{"compound": "Si2H2Cl4", "space_group": "P21/c", "system": "+1.5% uniaxial strain along [001]", "method": "HSE06 hybrid DFT", "remark": "doubtful", "reciprocal of the direction-averaged inverse hole effective mass [m₀]": 7.580}
{"compound": "Ni3O4", "space_group": "Cmmm, No. 65", "method": "MS2", "average DOS within approximately ±0.2 eV of the Fermi level [states/eV per atom]": 0.836}
{"compound": "Pt2Ag3", "space_group": "I4/mmm", "method": "PBEsol+SOC", "remark": "doubtful: it includes the strain energy of another functional's geometry", "E_f [eV per atom]": 0.04}
{"compound": "C14 TaCo2", "space_group": "P63/mmc", "system": "-0.5% biaxial strain in the (0001) plane", "method": "DFT (PBEsol)", "average volume per atom [Å³ per atom]": 12.2, "experiment": "unstrained TaCo2 (Fd-3m): volume 12.59 Å³/atom (diffraction)"}
{"compound": "MgCd6ZnS8", "space_group": "P-42m, No. 111", "system": "at 4 GPa", "method": "LC-ωPBE", "calculated energy band gap [eV]": 7.68}
{"compound": "4H-SiC", "space_group": "P63mc, No. 186", "method": "DD-r2SCANH", "calculated energy band gap [eV]": 3.45, "experiment": "band gap 3.23 eV (4H, 300 K)"}
{"compound": "NaCrS2", "space_group": "P-3m1, No. 164", "method": "HSE06 hybrid DFT", "elastic stiffness coefficient c44 [GPa]": 29.86, "largest local magnetic moment (spin contribution) [Bohr magnetons]": 3.000, "ν_H": 0.240, "speed of sound (longitudinal, polycrystalline) [km s⁻¹]": 6.090, "transverse wave speed c_T in a polycrystalline solid [km s⁻¹]": 3.561, "elastic-constant Debye temperature T_D [K]": 448.6, "experiment": "NaCrS2 (R-3m): ordered moment 2.48 μB (for Cr, powder neutron diffraction)"}
{"compound": "Li2Ga2O3Te", "space_group": "C2", "method": "DFT (PBEsol)", "bulk modulus B_0 [GPa]": 54}
{"compound": "La2InTe", "space_group": "P2/m, No. 10", "method": "DFT (PBEsol)", "calculated energy band gap [eV]": 0.00}
{"compound": "Pd3Te8", "space_group": "R-3", "system": "at 2 GPa", "method": "DFT-LDA", "calculated energy band gap [eV]": 0.00}
{"compound": "Mn6Al2O", "space_group": "P-3m1, No. 164", "method": "MACE-MPA-0 (machine-learned potential)", "average volume per atom [Å³ per atom]": 15.5}
{"compound": "MnCu5Sb", "space_group": "P4/mmm", "method": "DFT (PBEsol)", "cell parameter a [angstrom]": 3.561, "lattice constant c [angstrom]": 7.821, "volumetric mass density [g/cm³]": 8.279, "average nearest-neighbor distance [angstrom]": 2.546}